Au2GeBi2 (P-1), (001) surface, 9.0 Å film by hybrid DFT (HSE06) (remark: doubtful: it includes the strain energy of another functional's geometry) → surface energy σ 0.46 J/m²
CeRu4Sn6(001) slab (I-42m, No. 121), 9.7 Å film by DFT (r2SCAN) → E_vac − EF 4.68 eV
Au5BiS4(100) slab (P-1, No. 2), 12.1 Å film by DFT (PBEsol) → IP 5.19 eV
Ca4ZnCdN4 (Cmmm, No. 65) by DFT (PBEsol) → average bond length from Cd to its 2 closest atoms 2.037 Å
TiWN2 (P3m1, No. 156), neutral tungsten vacancy (V_W) (site 1 of 2), 32-atom cell, from the pure elements by PET-OMAD-S (machine-learned potential) → E_f 1.02 eV
InSb (P3m1, No. 156) by hybrid DFT (HSE06) → calculated largest eigenvalue gap in the neighborhood of the Fermi level 0.307 eV, calculated occupied-unoccupied gap 0.307 eV; vs observed: InSb (sphalerite, F-43m): band gap 0.17 eV (300 K, direct)
Pd2Cu2Sn(001) slab (C2/m, No. 12), 13.6 Å film by optB88-vdW → E_vac − EF 4.69 eV
Sc7CoCl12 (R-3, No. 148), neutral chlorine self-interstitial (Cl_i), 40-atom cell, from the pure elements by DFT (LDA) (remark: doubtful: it includes the strain energy of another functional's geometry) → E_f -1.70 eV
VPd2Au(11-20) slab (R3m, No. 160), 8.3 Å film by DFT (r2SCAN) → surface energy σ 1.62 J/m²
HfMn6Sn6(10-11) slab (P6/mmm, No. 191), 12.2 Å film by AM05 → calculated electronic band gap 0.00 eV
Pt6Ni5P(001) slab (Immm, No. 71), 17.2 Å film by r2SCAN+rVV10 → net spin moment 0.48 μB per atom
Ni5Cu6(100) slab (C2/m, No. 12), 12.2 Å film by WC (remark: doubtful: it includes the strain energy of another functional's geometry) → surface energy σ 2.61 J/m²
HgGeSe(100) slab (P2_1/m, No. 11), 11.8 Å film by DFT (r2SCAN) (remark: doubtful: this method may have relaxed the cell to another structure than the given one) → calculated lowest direct band-gap energy E_dir 0.622 eV
CeFe2P2 (I4/mmm), (100) surface, 5.7 Å film by MACE-MPA-0 (machine-learned potential) → surface energy σ 1.81 J/m²
In2Ga2SSe3 (P3m1, No. 156) by hybrid DFT (HSE06) → calculated largest eigenvalue gap in the neighborhood of the Fermi level 1.572 eV, calculated occupied-unoccupied gap 1.572 eV
BaMg2Ag4 (I4/mmm, No. 139), neutral magnesium on the silver site (Mg_Ag), 28-atom cell, from the pure elements by DFT (PBEsol) → E_f 0.21 eV
Sc5Se4S (Immm), neutral Se vacancy (site 2 of 2), 30-atom cell, from the pure elements by DFT (LDA) (remark: doubtful: it includes the strain energy of another functional's geometry) → E_f 4.01 eV
BeCdO2(110) slab (I-42d, No. 122), 4.9 Å film by hybrid DFT (HSE06) → surface energy σ 0.88 J/m²
Sc5Rh6Ga (Immm, No. 71), neutral scandium vacancy (V_Sc) (site 3 of 3), 24-atom cell, from the pure elements by MACE-MPA-0 (machine-learned potential) → E_f 3.29 eV
orthorhombic SiAs2, 2D sheet, 3 layers by PBEsol+D3 → IP 5.10 eV
NaLiBe2As2 (P-3m1, No. 164), neutral arsenic on the beryllium site (As_Be), 54-atom cell by hybrid DFT (HSE06) → calculated largest eigenvalue gap in the neighborhood of the Fermi level 1.309 eV, calculated occupied-unoccupied gap 0.000 eV
LaScPd6 (P4/mmm, No. 123), neutral scandium vacancy (V_Sc), 32-atom cell by DFT (r2SCAN) → mean radial displacement of the defect's first coordination shell (positive outward) -0.025 Å, largest atomic shift in the host crystal 0.083 Å
wolframite-type NiMoO4 (P2/c) by PBEsol+SOC (remark: not the ground state) → largest atomic spin magnetic moment 1.489 μB, magnitude of the largest atomic orbital magnetic moment 0.147 μB; vs observed: NiMoO4 (C2/m): ordered moment 1.45 μB (for Ni, 1.5 K, neutron powder diffraction)
Ag2Al2Se3S (C2) by DFT (PBEsol) → formation energy from the elements -0.61 eV per atom
PtPd12Bi3 (P4/mmm, No. 123), neutral palladium vacancy (V_Pd) (site 3 of 5), 32-atom cell by optB88-vdW → electronic DOS in a window of about ±0.4 eV centered on the Fermi energy 0.751 states/eV per atom
YGaGe (P3m1, No. 156) by r2SCAN+D3(BJ)-ATM → formation energy from the elements -0.76 eV per atom
YScGe2(010) slab (Pmc2_1, No. 26), 5.6 Å film by DFT (PBEsol) → E_vac − EF 3.38 eV
HfTaS2Se2 (C2/m, No. 12) by MS0 (remark: doubtful: it includes the strain energy of another functional's geometry) → formation energy from the elements -1.14 eV per atom
NdCuSi(11-20) slab (P6_3/mmc, No. 194), 4.1 Å film by PBEsol+SOC → E_vac − EF 3.64 eV
MgMnRhPt(110) slab (F-43m, No. 216), 4.3 Å film by DFT (PBEsol) → electronic DOS in a window of about ±0.2 eV centered on the Fermi energy 0.779 states/eV per atom, DOS spin polarization near EF 44.67 %, largest atomic spin magnetic moment 3.616 μB
Be2Nb3 (P4/mbm), V substituting for Nb (12-fold site), 1 in 18 by DFT (PBEsol) → ΔE_sub 0.28 eV
CuFeSb (R-3m, No. 166) by SOGGA → electronic DOS in a window of about ±0.4 eV centered on the Fermi energy 0.767 states/eV per atom, DOS spin polarization near EF -40.15 %, largest atomic spin magnetic moment 1.783 μB; vs observed: CuFeSb (P4/nmm): ordered moment 1.5 μB (for Fe, neutron powder diffraction)